Simulation summary

| Formula | Symmetry | System | Theory | Remark | Result | measured |
|---|---|---|---|---|---|---|
| pyrite-type F2Fe | - | - | DFT-r2SCAN | - | bulk modulus K 113 GPa | F2Fe (rutile, P42/mnm): bulk modulus 99.6 GPa (isothermal, converted from adiabatic, ultrasonic) |
| NdPdSn | P-62m | - | r²SCAN, from the Fermi surface | - | average plasma frequency ω_p 2.52 eV | - |
| Ba6SrBi3F8 | Pbam | - | r²SCAN+rVV10 | - | total magnetic moment per atom 0.00 μ_B/atom | - |
| fergusonite LaNbO4 | C2/c | - | DFT-r2SCAN | - | V/N 14.0 Å³/atom | volume 13.95 Å³/atom (diffraction) |
| PbSe3 | P21/m | - | r²SCAN+rVV10 | - | V/N 29.5 Å³/atom | - |
| Br2CeO | P63/mmc | - | HSE06+D3 | - | V/N 22.3 Å³/atom | - |
| CuGe2HgLi4 | P-4m2 | - | r²SCAN+rVV10 | - | ratio of the two largest principal plasma energies (smaller/larger) 1; solar absorptance of a flat surface 48 % | - |
| Ge3Se10Zn4 | I-42d | - | DFT-HSE06 | - | calculated band gap E_g 1.72 eV | - |
| InN3Nb6 | P63/mmc | spin-orbit: if heavy | DFT-r2SCAN | - | α²F-weighted log-average phonon energy from r2SCAN, including any correction for SOC 23.5 meV; clean-limit λ_L (r2SCAN, SOC-corrected where applicable) 67 nm; clean-limit coherence length (r2SCAN, with any SOC correction) 30 nm; spread of the SC gap Δ(k) over the FS (r2SCAN, incl. any SOC correction) 34 %; λ_ep⟨(ħω)²⟩ in r²SCAN, including any correction for spin–orbit coupling 855 meV²; clean-limit depairing current density 75 MA/cm² | - |
| K14S30Sc5TlY10 | C2 | - | Meep, on r²SCAN with the gap of HSE06 | - | extinction ratio of the wire grid at 193 nm 48.2 dB | - |
| MgS | P63/mmc | - | Boltzmann equation in r²SCAN+rVV10 | - | ratio of coherence conductivity κ_c to total lattice thermal conductivity κ_L at 300 K (BTE with the r2SCAN functional) 0.87 %; max-to-min anisotropy ratio of the phonon thermal conductivity at 300 K from r²SCAN BTE calculations 2.04; lattice thermal conductivity along the least conductive direction at 300 K (dispersion-corrected r2SCAN) 14 W/mK; average phonon linewidth-to-frequency ratio at 300 K from the Boltzmann transport equation with r2SCAN 1.61 %; κ_l,avg (300 K, phonon BTE, r2SCAN) 18.82 W/mK | - |
| AsBaBiF5PbTl | P3m1 | - | rev-vdW-DF2 | - | formation energy from the elements -2.24 eV/atom | - |
| FeTi6SbO16 | Pmmm | - | r²SCAN+U, with PBEsol+U's ε∞ | - | highest Γ-point phonon frequency including LO–TO splitting 804 cm-1; birefringence Δn at zero frequency 3.24 | - |
| PPb | I4mm | - | DFT-r2SCAN | - | total magnetic moment per atom 0.00 μ_B/atom | - |
| AlBe2CN | R3m | temperature: 300 | Boltzmann equation in r²SCAN | - | κ_l,avg (300 K, phonon BTE, r2SCAN) 50.10 W/mK; minimum over directions of the r2SCAN lattice thermal conductivity (LTC) at 300 K 46.0 W/mK; max-to-min anisotropy ratio of the phonon thermal conductivity at 300 K from r²SCAN BTE calculations 1.13; average phonon linewidth-to-frequency ratio at 300 K from the Boltzmann transport equation with r2SCAN 0.64 %; ratio of coherence conductivity κ_c to total lattice thermal conductivity κ_L at 300 K (BTE with the r2SCAN functional) 0.38 % | - |
| B5La3Rh9Si | P-6m2 | - | DFT-r2SCAN | - | formation energy from the elements -0.78 eV/atom | - |
| AlTi7 | P-6m2 | spin-orbit: if heavy | linear response in r²SCAN | - | electron-phonon interaction constant λ 0.55 | - |
| Al2BiMo2O12Sm | P21 | - | r²SCAN+U | - | formation energy from the elements -2.57 eV/atom | - |
| Al2CsF9Fe | C2/c | - | DFT-r2SCAN | - | shear modulus μ 43 GPa; elastic modulus (E) 106 GPa | - |
| LaPtRh3SbTe3Y3 | R3m | - | DFT-HSE06 | - | calculated direct gap E_g^dir 0.82 eV | - |
| CdMgSb4 | F222 | temperature: 300, bands: hse06, carriers: holes, doping: 19 | phonons at Γ and the response to a field (r²SCAN+rVV10) | - | ε_static as supplied to AMSET 20.3; effective polar optical phonon energy 13 meV | - |
| O3RbTe | C2/c | (11-2)-oriented surface | DFT-r2SCAN | - | surface energy γ 0.18 J/m² | - |
| InMoS2 | P-6m2 | - | DFT (LDA) | - | V/N 19.1 Å³/atom | - |
| BeS3 | I-43m | - | time-dependent r²SCAN | - | main peak position of the TDDFT energy-loss function 20.4 eV | - |
| AgAuHg | Ama2 | - | r²SCAN+rVV10 | - | total magnetic moment per atom 0.00 μ_B/atom | - |
| La2TiO5 | P21/c | - | DFT-PBEsol | - | formation energy from the elements -3.42 eV/atom | - |
| PbS5Sn2 | Pnma | - | DD-RSH-CAM with spin-orbit coupling | - | calculated DD-RSH-CAM minimum direct gap minus fundamental gap 0.31 eV | - |
| Ac2S3 | R-3c | (01-12) surface | DFT-r2SCAN | - | VBM depth below vacuum 4.95 eV | - |
| Co4Sc3Ti | Im-3m | - | DFT-r2SCAN | - | largest atomic magnetic moment 1.21 μ_B; μ_0M_s 0.14 T; modulus of the electron spin polarization P(E_F) 48 % | - |
| CrFe14Si7Ti6 | R-3 | - | DFT-r2SCAN | - | formation energy from the elements -0.46 eV/atom | - |
| ZnBeS2 | R3m | - | DFT-HSE06 | - | calculated direct gap E_g^dir 4.49 eV | - |
| O2Zr | Pca21 | - | DFT-r2SCAN | with a line 67% as strong at 287 cm⁻¹ | phonon frequency ω of the strongest Raman-active mode with 120 < ω < 400 cm⁻¹ 122 cm-1 | - |